In3AlN4 [Pm] by DFT-PBEsol -> calculated bandgap 0.35 eV
BaO6BrCl [Cc], (010) plane strained biaxially by +2.4%, remaining dimensions unchanged by DFT-PBEsol -> calculated bandgap 4.18 eV
Ba3Ca3GaBiO2 [P-4m2] by DFT-r2SCAN -> calculated bandgap 0.00 eV
Ti2N2O [Cmc21] by DFT-PBE -> calculated bandgap 2.14 eV
TiSnS4, sheet, -1% biaxial strain in its plane by DFT-PBE (remark: doubtful: the gap is so narrow that the bands may be crossed or inverted) -> calculated bandgap 0.04 eV
cubic La2O3 [Ia-3], (111) plane strained biaxially by +2.4%, remaining dimensions unchanged by DFT-r2SCAN -> calculated bandgap 3.86 eV; vs experiment: La2O3 (C-form, Ia-3): optical gap 5.6 eV (film, onset of strong absorption, UV absorption edge)
InScN2 [P3m1], +2% biaxial strain in the (0001) plane, other dimensions held by GW (G₀W₀@PBE) -> calculated bandgap 1.92 eV
La8N4S3Se3 [Pm] by DFT-PBEsol -> calculated bandgap 0.93 eV
GaAlN2 [P-6m2] by DFT-r2SCAN -> calculated bandgap 2.42 eV
IrAgCu [P3m1] by RPBE -> calculated bandgap 0.00 eV
cubic LaAlO3, ε_biax = -0.8% in the (001) plane by HSE06@PBE -> calculated bandgap 5.05 eV; vs experiment: unstrained LaAlO3 (R-3c): band gap 5.6 eV (single crystal, optical measurement)
Pb2ZrTiO6 [I4mm] by DFT-PBE -> calculated bandgap 2.21 eV
CuInS2 [I-42d], at the lattice parameters of CuInSe2 by LAK -> calculated bandgap 0.19 eV; vs experiment: unstrained CuInS2 (chalcopyrite, I-42d): band gap 1.55 eV
Al2SbAs [P-4m2] by PBE0 -> calculated bandgap 1.97 eV
LaYGa2O6 [P4/mmm] by HSE06@PBE -> calculated bandgap 4.74 eV
BaPbO2S [P4/mmm], under 10 GPa pressure by DFT (LDA) -> calculated bandgap 0.00 eV
Ru2Co2NiSi10 [Cm], ε_biax = +3% in the (001) plane by BLYP -> calculated bandgap 0.00 eV
rutile TiO2 [P42/mnm], applied [100]–[001] shear of +1.5% by GFN1-xTB (tight binding) -> calculated bandgap 1.49 eV; vs experiment: unstrained TiO2 (rutile, P42/mnm): band gap 3.0 eV (bulk)
PbGa2Te4 [I-4m2] by rVV10+SOC -> calculated bandgap 0.00 eV
m-Li2ZrO3 by HSE06@PBE -> calculated bandgap 5.84 eV; vs experiment: smallest direct gap 5.5 eV (powder, UV-vis diffuse reflectance)
Zn2SSe [R3m], under 2 GPa pressure by HSE06@PBE -> calculated bandgap 2.72 eV
InGaAl2As2Sb2 [C2] by DFT-PBEsol (remark: doubtful: the gap is so narrow that the bands may be crossed or inverted) -> calculated bandgap 0.13 eV
Pb5Ge3O8 [Cm], ε_biax = -2% in the (010) plane by HSE06@PBE -> calculated bandgap 1.69 eV
In4Al2As3Sb3 [C2] by RPBE -> calculated bandgap 0.23 eV